First-principles data

* S4SnZr (Imma, no. 74): PBE atomic volume 24.5 Å^3/atom
* Ge2IrRu7Si6 (Pm, no. 6): PET-OMat-S (machine-learned potential) lowest optical phonon frequency at Γ (imaginary shown as negative) 72.57 cm-1
* MoRu2Ti (P4/mmm, no. 123), uniaxially strained by +3% along [001]: PBE density of states within about 0.2 eV of the Fermi energy 0.769 states/eV per atom, mean Fermi speed 4.472 10⁵ m/s, uniaxial tensile stress (negative in compression) 5.438 GPa
* SnO (F-43m): LDA heat of formation -0.84 eV atom⁻¹ [lab value: SnO (P4/nmm): formation enthalpy = -68.4 kcal/mol (single crystal, 298 K)]
* BInN2 (Pmm2, no. 25): r2SCAN+D3(BJ) ρ 4.741 g/cm3, avg. NN distance rNN 1.616 angstrom, unit-cell parameter a 2.861 angstrom, unit-cell edge length b 6.840 angstrom, cell parameter along the c axis 11.00 angstrom, ⟨d⟩ from the In site to its 3 NNs 2.003 angstrom
* C4SiTi6V (P-6m2, no. 187): SevenNet-l3i5 (machine-learned potential) bulk modulus 175 GPa
* In2SeTe, 2D sheet: PBE unit-cell parameter a 4.237 angstrom, avg. NN distance rNN 2.779 angstrom, separation of the outermost nuclei along the surface normal 5.479 angstrom, shortest center-to-vertex distance in the Te coordination polyhedron 2.850 angstrom, longest Te–neighbour distance in the first coordination sphere 2.850 angstrom
* manganese orthosilicate (Fd-3m, no. 227): SevenNet-l3i5 (machine-learned potential) (remark: not the ground state) lowest optical phonon frequency at Γ (imaginary shown as negative) 62.81 cm-1
* GeSe4Sn3 (Cm, no. 8): LDA lowest optical phonon frequency at Γ (imaginary shown as negative) 18.29 cm-1
* Ge3Si5 (Cmm2, no. 35): CHGNet 0.3.0 (machine-learned potential) atomic volume 21.7 Å^3/atom
* MoSeTe3Zr (P3m1, no. 156): PBEsol density of states within about 0.2 eV of the Fermi energy 0.314 states/eV per atom
* CdCl2-type cadmium bromide: optB88-vdW atomic volume 29.4 Å^3/atom
* niobium diselenide, 2D sheet, uniaxial strain of +1.5% in the sheet plane, transverse to the shortest primitive vector: PW91 density of states within about 0.2 eV of the Fermi energy 0.924 states/eV per atom
* C7Ge (P-43m, no. 215), under biaxial strain of +0.5% in the (001) plane: PBE calculated Eg^dir 2.313 eV
* LiNa3S4 (P-3m1, no. 164), (0001) in-plane biaxial strain of +2.4%, no out-of-plane cell relaxation: LDA avg. NN distance rNN 2.489 angstrom, shortest center-to-vertex distance in the Na coordination polyhedron 2.760 angstrom, longest Na–neighbour distance in the first coordination sphere 2.901 angstrom
* BiO6ScTi2 (P4/mmm, no. 123): PBE calculated energy gap 0.00 eV
* Nowotny–Juza lithium zinc nitride, (110) in-plane biaxial strain of +1.6%, no out-of-plane cell relaxation: HSE06@PBE calculated Eg^dir 1.704 eV [lab value: unstrained LiZnN (F-43m): band gap = 1.98 eV (photoacoustic spectroscopy)]
* FeMn5Sn2 (Amm2, no. 38): PBEsol unit-cell parameter a 4.220 angstrom, unit-cell edge length b 5.369 angstrom, cell parameter along the c axis 9.288 angstrom, ρ 8.963 g/cm3, avg. NN distance rNN 2.482 angstrom, shortest center-to-vertex distance in the Sn coordination polyhedron 2.684 angstrom
* L12 FeNi3 (Pm-3m, no. 221): SevenNet-l3i5 (machine-learned potential) atomic volume 11.1 Å^3/atom [lab value: volume = 11.14 Å³/atom (diffraction)]
* NaCl-type cesium bromide, (001) in-plane biaxial strain of -4.5%, no out-of-plane cell relaxation: MACE-MPA-0 (machine-learned potential) (remark: without LO-TO splitting) ω_max(Γ) 100 cm-1 [lab value: unstrained CsBr (Pm-3m): highest zone-centre phonon = 76.39 cm⁻¹ (measured phonon dispersion)]
* GaIn3P4 (Amm2, no. 38), C2 configuration: PBEsol calculated energy gap 0.54 eV [lab value: In0.75Ga0.25P (P63mc): band gap = 1.6 eV (nanostructure, 10 K, photoluminescence assigned to band-to-band emission)]
* molybdenum disulfide, 2D sheet: HSE06 calculated energy gap 2.15 eV
* Sr2ZrSnO6 (P4/mmm), at 4 GPa: MACE-MPA-0 (machine-learned potential) atomic volume 13.9 Å^3/atom
* Na4Cu3FeF12 (Amm2): r2SCAN magnetization M 0.20 Bohr magnetons per atom